DFT results

| compound | symmetry | system | method | average volume per atom [Å³ per atom] | expt. |
|---|---|---|---|---|---|
| wurtzite InN | P63mc | - | optB88-vdW | 16.4 | volume = 15.39 Å³/atom (diffraction) |
| CaSrF$_2$I$_2$ | R$\bar{3}$m | - | PBEsol | 27.9 | - |
| CoAl$_2$ | I4/mmm | - | r2SCAN | 12.6 | - |
| SrZrO$_3$ | Imma | - | PET-MAD-S 1.6 (machine-learned potential) | 13.9 | SrZrO3 (Pnma): volume = 13.79 Å³/atom (diffraction) |
| ZnAl$_2$Se$_2$Te$_2$ | C2 | - | PBEsol | 26.9 | - |
| NiAgCu$_2$ | I$\bar{4}$m2 | uniaxially strained by +2.4% along [110] | LDA | 12.1 | - |
| Hf$_9$WFe$_3$P | P6$_3$/mmc | - | PBE | 18.5 | - |
| Co4GeSn | P-6m2 | - | PBEsol | 12.3 | - |